DFT results

AuCu3Ge4 in P2/m by rSCAN -> computed band gap 0.00 eV
HgCdAsI in R3m, rhombohedral, (11-20) biaxial strain, ε = +0.75% by MACE-MPA-0 (machine-learned potential) -> energy relative to the unstrained cell 0.589 meV/atom, mean in-plane stress, positive in tension 0.356 GPa
YScIn2N4 in R-3m, -3% uniaxial strain along [11-20] by DFT-r2SCAN -> energy relative to the unstrained cell 11.25 meV/atom, uniaxial stress, positive in tension -9.680 GPa
ReMo4 in C2/m, monoclinic, (001) biaxial strain, ε = +0.5% by PET-OMat-S (machine-learned potential) -> volume 15.7 Å³ per atom
BiTeCl in P6_3mc, hexagonal, (0001) biaxial strain, ε = +1.5% by GW (G0W0 from PBE) -> computed smallest direct gap 1.604 eV [expt.: BiTeCl (P63mc): band gap = 0.77 eV (an absorption edge that doping may raise slightly, at 5 K, by infrared transmission, on thin flakes)]
fcc Pt by DFT-r2SCAN -> density of states within about 0.2 eV of the Fermi level 1.771 states/eV per atom, mean Fermi velocity 4.296 10⁵ m/s, shear modulus (Hill average) 51.44 GPa, Young's modulus (Hill average) 145.2 GPa, elastic constant C11 332.6 GPa, elastic constant C12 245.0 GPa [expt.: shear modulus = 61 GPa (fcc, commercial purity), Young's modulus = 166 GPa (fcc), C11 = 347 GPa (cubic, single crystal, 298 K), C12 = 250.7 GPa (single crystal, 300 K)]
AgLi2Sb in Fm-3m by DFT-r2SCAN (remark: doubtful; without LO-TO splitting) -> highest zone-center phonon frequency 311 cm⁻¹
wurtzite ZnO, uniaxial strain ε = -1.6% along [1-100] by r²SCAN+D3(BJ)-ATM (remark: without LO-TO splitting) -> highest zone-center phonon frequency 555 cm⁻¹ [expt.: ZnO (P63mc): highest zone-centre phonon = 552 cm⁻¹ (the silent B1 mode, at 10 K, by inelastic neutron scattering, on a single crystal)]
MoCeBa2Se6 in P4/mmm, tetragonal by DFT-PBEsol -> density 5.659 g/cm³, mean distance to the nearest neighbour 2.775 Å, lattice constant a 5.271 Å, lattice constant c 10.40 Å, mean distance from the Se site to its first shell of neighbours 2.601 Å
MgCuO2 in P-6m2, hexagonal by DFT-PBEsol -> computed band gap 0.00 eV
Ga4TeSe2S in P3m1, P3m1 order with 12% unlike pairs by MACE-MPA-0+D3(BJ) (machine-learned potential) -> formation energy -0.53 eV per atom
ZnPbSe2 in R-3m, rhombohedral by DFT-PBEsol -> density 7.778 g/cm³, mean distance to the nearest neighbour 2.768 Å, lattice constant a 3.988 Å, lattice constant c 20.02 Å, mean distance from the Se site to its 3 nearest neighbours 2.683 Å
SnSi3 in P3m1, trigonal by DFT-PBEsol (remark: without LO-TO splitting) -> highest zone-center phonon frequency 457 cm⁻¹
Si6CGe5 in P3m1, trigonal by DFT-PBE -> lattice constant a 3.846 Å, lattice constant c 18.88 Å, density 3.733 g/cm³, mean distance to the nearest neighbour 2.296 Å, shortest distance from Si to its first shell of neighbours 1.908 Å, longest distance from Si to its first shell of neighbours 2.423 Å
CrMo5W2N8 in Pm, monoclinic, uniaxial strain ε = -1% along [010] by SevenNet-0 (machine-learned potential) -> volume 10.1 Å³ per atom
W4SeS7 in R3m, rhombohedral, (0001) biaxial strain, ε = +1% by HSE06@PBE -> computed smallest direct gap 2.135 eV
SnTiS4 in Imma, orthorhombic, (100) biaxial strain, ε = +0.75% by PET-OMAD-S (machine-learned potential) -> volume 21.3 Å³ per atom
Mn4LaRbAs4 in C2/m, monoclinic by DFT-PBE -> net magnetic moment 0.00 μB per atom
AlGaP2 in P-4m2, tetragonal, (001) biaxial strain, ε = +0.5% by MACE-MPA-0 (machine-learned potential) -> lowest optical phonon at the zone centre (negative if imaginary) 87.58 cm⁻¹
Pt2PbO3 in Cmmm, orthorhombic by DFT-r2SCAN -> density 11.57 g/cm³, mean distance to the nearest neighbour 2.139 Å, lattice constant a 4.005 Å, lattice constant b 12.81 Å, lattice constant c 3.612 Å, mean distance from the Pt site to its 4 nearest neighbours 2.029 Å
Fe2CoNi in Cm, at 2.5 GPa by DFT-PBE -> density of states within about 0.2 eV of the Fermi level 0.897 states/eV per atom, mean Fermi velocity 2.647 10⁵ m/s, spin polarisation near the Fermi level -60.84 %, largest spin moment on one atom 2.568 μB
SnMgAu2Y2 in P3m1, trigonal by DFT (LDA) -> formation energy -0.72 eV per atom
CaCdCl4, sheet by HSEsol -> ionization potential 8.98 eV
A-La2O3, +3% [11-20] uniaxial strain, lateral dimensions fixed by HSE06@PBE -> computed band gap 5.59 eV [expt.: unstrained La2O3 (P-3m1): band gap = 5.7 eV]
HfTaSe4, sheet by DFT-r2SCAN -> density of states within about 0.2 eV of the Fermi level 0.355 states/eV per atom
BAlSb2 in R3m, rhombohedral, (0001) biaxial strain, ε = +1% by DFT-r2SCAN -> energy relative to the unstrained cell 2.126 meV/atom, mean in-plane stress, positive in tension 1.396 GPa
bridgmanite (MgSiO3) in Pnma, +0.75% uniaxial strain along [100] by rigid-ion Morse (force field) -> volume 8.7 Å³ per atom [expt.: unstrained MgSiO3 (Pnma): volume = 8.13 Å³/atom (diffraction)]
AlAuO2 in R-3m, rhombohedral by SevenNet-0 (machine-learned potential) -> shear modulus (Hill average) 57.28 GPa, Young's modulus (Hill average) 155.2 GPa, elastic constant C11 255.3 GPa, elastic constant C12 93.44 GPa, elastic constant C13 126.7 GPa, elastic constant C33 475.3 GPa
Fe2Co3Ni3 in P-4m2 by MACE-MPA-0 (machine-learned potential) -> elastic constant C44 129.3 GPa
ZnCdMg2Te4 in P3m1, trigonal by DFT-PBEsol -> bulk modulus 40 GPa
WSnS4 in Imma by PET-OMat-S (machine-learned potential) -> bulk modulus 32 GPa
KBiTe2 in R-3m, -0.8% biaxial strain in the (0001) plane by DFT-r2SCAN -> energy relative to the unstrained cell 0.792 meV/atom, mean in-plane stress, positive in tension -0.432 GPa